W8Hg (I4/mmm)
functional: r²SCAN
volume: 16.4 Å³ per atom

RhPtGe (F-43m)
functional: optB86b-vdW
remark: without LO-TO splitting
highest zone-center phonon frequency: 242 cm⁻¹

SiTe2 (I-42d)
functional: r²SCAN
shear modulus (Hill average): 11.53 GPa
Young's modulus (Hill average): 28.35 GPa
elastic constant C11: 34.82 GPa
elastic constant C12: -0.82 GPa
elastic constant C13: 16.56 GPa
elastic constant C33: 27.90 GPa

BaSrMgB2S6 (Cm), under biaxial strain of +2% in the (100) plane, other dimensions fixed
functional: r²SCAN
remark: without LO-TO splitting
highest zone-center phonon frequency: 846 cm⁻¹

BeZn4SeTe4 (Imm2)
functional: vdW-DF3-opt2
mean electron effective mass: 0.11 electron masses

Ge2Si2C (R3m), +1.2% (0001) biaxial strain
functional: HSE
volume: 17.2 Å³ per atom

Y3LuO8 (Cm)
functional: AM05
calculated band gap: 3.73 eV

BaAsF (Cmcm)
functional: HSEsol+SOC
remark: without LO-TO splitting
highest zone-center phonon frequency: 252 cm⁻¹

Cs2Y2S3Te (P3m1), -1.5% biaxial strain in the (0001) plane
functional: GGA-PBEsol
energy relative to the unstrained cell: 3.548 meV/atom
mean in-plane stress, positive in tension: -1.287 GPa

Sr2CuGe (R3m)
functional: GGA-PBEsol
formation energy: -0.37 eV per atom

Sn2SiGeO8 (I-4m2)
functional: HSE
lowest optical phonon at the zone centre (negative if imaginary): 110.6 cm⁻¹

ScCoRhSi2 (I-4m2)
functional: GGA-PBEsol
bulk modulus: 174 GPa

SiC (Imm2)
functional: GGA-PBEsol
volume: 10.8 Å³ per atom
observed: SiC (R3m): volume = 10.33 Å³/atom (diffraction)

AlP (P42/mnm)
functional: GFN1-xTB (tight binding)
lowest optical phonon at the zone centre (negative if imaginary): 46.27 cm⁻¹

Sc2Ru2Al (Immm)
functional: r²SCAN
remark: without LO-TO splitting
highest zone-center phonon frequency: 365 cm⁻¹

Ca4SiGeO8 (F222)
functional: GGA-PBEsol
calculated band gap: 3.87 eV

Sn3S2Se4 (Cm)
functional: rVV10
bulk modulus: 35 GPa

GeS2 (I-42d)
functional: HSE
lattice constant a: 5.732 Å
lattice constant c: 9.013 Å
density: 3.068 g/cm³
mean distance to the nearest neighbour: 2.226 Å
shortest distance from Ge to its first shell of neighbours: 2.226 Å
longest distance from Ge to its first shell of neighbours: 2.226 Å
observed: a = 5.48, c = 9.143 Å (diffraction); GeS2 (phase not stated): density = 3.01 g/cm³

NbSbP2O10 (P4mm), -0.8% biaxial strain in the (001) plane
functional: r²SCAN
static dielectric constant: 10.9

BaPtSnSi2 (I4mm)
functional: r²SCAN
density of states within about 0.4 eV of the Fermi level: 0.325 states/eV per atom
highest zone-centre vibration of the computed cell: 291.1 cm⁻¹
energy of mixing from BaPtSn3 and BaPtSi3 in the I4mm structure: 42.11 meV/atom

LaNi2As2 (I4/mmm), -1.5% (001) biaxial strain
functional: SCAN
density of states within about 0.2 eV of the Fermi level: 0.549 states/eV per atom

CaMg2WO6 (R3)
functional: vdW-DF2
remark: doubtful
hole mass (harmonic mean over directions): 4.510 m_e

Pt2Au (I4/mmm)
functional: r²SCAN
lowest optical phonon at the zone centre (negative if imaginary): 79.67 cm⁻¹

Al2GaAs3 (R3)
functional: r²SCAN
mean electron effective mass: 0.13 electron masses

SrCu3O4 (Cmmm), under uniaxial strain of -0.5% in the [010] direction
functional: GGA-PBEsol
remark: doubtful
volume: 13.1 Å³ per atom

Nb3Cu2 (I4/mmm)
functional: GGA-PBEsol
resistivity at 300 K: 19.1 μΩ cm

TlPbGaBr6 (P3)
functional: GGA-PBEsol
lowest optical phonon at the zone centre (negative if imaginary): 26.05 cm⁻¹
mean electronic relative permittivity: 4.822
long-wavelength refractive index (mean over directions): 2.196

Ag3Sc2InSe6 (C2/m)
functional: GGA-PBEsol
hole mass (harmonic mean over directions): 0.390 m_e
highest zone-centre vibration of the computed cell: 281.1 cm⁻¹
energy of mixing from AgScSe2 and AgInSe2 in the R-3m structure: 19.59 meV/atom

MoSnO4 (P213)
functional: LDA
remark: doubtful: it includes the strain energy of another functional's geometry
formation energy: -2.02 eV per atom

CdAlPSe (R3m)
functional: PET-MAD-S 1.6 (machine-learned potential)
bulk modulus: 65 GPa

AgCd2TlSe4 (I-42m)
functional: r²SCAN
lowest optical phonon at the zone centre (negative if imaginary): 32.79 cm⁻¹
mean lattice thermal conductivity at 300 K: 2.209 W/(m K)
lattice thermal conductivity across the c axis at 300 K: 2.157 W/(m K)
lattice thermal conductivity along the c axis at 300 K: 2.313 W/(m K)
mean lattice thermal conductivity at 300 K with a single isotope of each element: 2.220 W/(m K)

zinc-blende BP (F-43m), -1.2% biaxial strain in the (111) plane
functional: GFN1-xTB (tight binding)
energy relative to the unstrained cell: 4.551 meV/atom
mean in-plane stress, positive in tension: -5.221 GPa